Nb2AlC MAX phase (P63/mmc)
functional: GGA-PBEsol
density of states within about 0.4 eV of the Fermi energy: 0.362 states/eV per atom

ordered InSe₀.₅S₀.₅, Sb substitutional on Se in a sheet, 1 out of 9
functional: r2SCAN meta-GGA
remark: doubtful
work function Φ: 6.20 eV

PbSnSSe (R3m)
functional: MACE-MPA-0 (machine-learned potential)
remark: without LO-TO splitting
highest-frequency Γ mode without LO–TO splitting: 177 1/cm

Cd₂ZnS₂Se (P3m1, no. 156), (112̄0) face, film thickness 6.2 Å
functional: GGA-PBE
E_vac − E_CBM: 4.09 eV

Al6GaBP8 (I-4m2), neutral Al-on-P antisite (next to 1 B), 32-atom cell, from the pure elements
functional: GGA-PBEsol
remark: doubtful
defect formation energy: 2.94 eV

CdSnO2 (Cm)
functional: SevenNet-l3i5+D3(BJ) (machine-learned potential)
enthalpy of formation: -1.15 eV per atom

W₃S₅Te, neutral W-site vacancy (next to 5 S and 1 Te) in a sheet, 27-atom simulation cell
functional: GGA-PBE
remark: doubtful
E_vac − E_CBM: 4.77 eV

β-GaSe (P63/mmc), sheet, 3 layers
functional: PBE+D3(BJ)
E_vac − E_VBM: 5.30 eV
lab value: GaSe (P-6m2): ionisation energy 5.4 eV (ultraviolet photoemission in ultrahigh vacuum)

Nb₂C, slab cut parallel to the (100) plane, ~11 Å thick
functional: GGA-PBEsol
unit-cell edge length a: 3.073 Å
b-axis lattice constant: 4.949 Å
average nearest-neighbor distance ⟨dNN⟩: 2.135 Å
thickness d from the bottommost to the topmost atom: 9.432 Å

C40 TaSi₂, (0001) face, film thickness 8.8 Å
functional: SevenNet-l3i5 (machine-learned potential)
surface formation energy: 1.70 J/m2

SiGe3N4O2 (P1)
functional: GGA-PBE
enthalpy of formation: -0.80 eV per atom

VN (P6₃/mmc, no. 194), O substitutional on N, 25% O doping
functional: GGA-PBEsol
density of states within about 0.4 eV of the Fermi energy: 0.533 states/eV per atom

ordered Sr₀.₂₅Ca₀.₇₅CdBr₄, freestanding sheet
functional: DFT-LDA
computed band gap: 3.08 eV

RuSbAs (Pmn2₁, no. 31), Mn substitutional on Ru, with 25% manganese and -1% equibiaxial strain parallel to (010) in the ordered crystal's frame
functional: PW91
remark: doubtful: the moment doesn't fit the electron count, so bands are partly filled on this k-mesh
total spin magnetic moment of the cell: 1.551 μB
maximum local spin moment: 1.849 μB

MgSb2O6 (P42/mnm), neutral Mg vacancy, 36-atom cell
functional: r2SCAN meta-GGA
average displacement of first-nearest-neighbor atoms away from the defect site: 0.060 Å
displacement d_max of the most displaced host atom: 0.087 Å

Pb₃ZrTi₂O₉ (Pmm2, no. 25), neutral O-site vacancy (site 4 of 6), 30-atom simulation cell
functional: GGA-PBE
computed maximum gap around the Fermi energy: 0.964 eV
computed E_LUMO − E_HOMO: 0.638 eV